Simulation summary

DFT-PBEsol run on Ca2ZrPt3Ge4 (P-4m2), neutral vacancy on the Pt sublattice (5-fold site), 30-atom cell finished: DOS within ~0.4 eV of EF = 0.459 states/eV per atom
SOGGA run on Cs2TlCl5(100) surface (I4mm), 11.6 Å film finished: VBM depth below vacuum = 7.05 eV
DFT (LDA) run on shcherbinaite (V2O5), (100) slab, 8.8 Å film finished: theoretical smallest direct gap = 1.485 eV [measured: bulk V2O5 (Pmmn): smallest direct gap = 2.3 eV (powder, diffuse reflectance)]
DFT-HSE06 run on LiAuC2(11-20) surface (P-6m2), 13.1 Å film finished: surface energy γ = 0.24 J/m^2
DFT-r2SCAN run on Sr3NbFe2O9 (P-3m1), neutral vacancy on the Fe sublattice, 45-atom cell finished: DOS within ~0.4 eV of EF = 0.039 states/eV per atom, cell spin magnetic moment = 19 μ_B, max. atomic spin moment ms = 3.791 μ_B
DFT-HSE06 run on TiSe2, freestanding sheet finished: theoretical energy separation between the highest filled and lowest empty states = 0.162 eV
DFT-PBEsol run on B4N3P (Amm2), neutral P-on-B antisite (next to 2 N), 64-atom cell, from the pure elements finished: E_form = 5.82 eV
N12 run on Sr2CuSi2O7 (P-42_1m) finished: max. atomic spin moment ms = 0.585 μ_B
PBEsol0 run on Na2CdGe2S6 (Cc), Au atom occupying a Cd lattice site, 1 in 4 finished: theoretical maximum gap around the Fermi energy = 1.831 eV, theoretical energy separation between the highest filled and lowest empty states = 1.615 eV, cell spin magnetic moment = 1 μ_B, max. atomic spin moment ms = 0.286 μ_B
HSE06+D3(BJ) run on TaMo3S7Se (P3m1), As substituting for S (site 3 of 7), 1 in 28 finished: DOS within ~0.4 eV of EF = 0.135 states/eV per atom
MACE-MPA-0 (machine-learned potential) run on La2IrPt3Si4 (P-4m2), neutral antisite La on the Pt sublattice (4-fold site), 40-atom cell, from the pure elements finished: E_form = 3.41 eV
DFT-PBEsol run on YCuAl (P-62m), neutral vacancy on the Al sublattice, 27-atom cell finished: DOS within ~0.4 eV of EF = 0.588 states/eV per atom